formula; symmetry; observed; functional; BTE-calculated LTC along the a axis at 300 K using r2SCAN [W/m-K]; κ_L along b at 300 K (r2SCAN, phonon BTE) [W/m-K]; r2SCAN BTE lattice thermal conductivity along c at 300 K [W/m-K]; Λ_50 at 300 K (phonon BTE, r2SCAN) [nm]; mean κ_lat at 300 K with no phonon–isotope scattering (r2SCAN phonon BTE) [W/m-K]; four-phonon contribution to the total scattering rate of heat-carrying phonons at 300 K (BTE, r2SCAN) [%]
Ag2HgGeTe4; #82; -; r²SCAN+rVV10; 0.43; 0.43; 0.30; 5.2; 0.39; 33.6
cubic antiperovskite Ca3SnO; -; Ca3SnO (Pm-3m): thermal conductivity = 1.7 W/(m K) (polycrystal, doped, 290 K, four-contact measurement); DFT (r2SCAN); 6.97; 6.97; 6.97; 13.1; 7.15; 10.2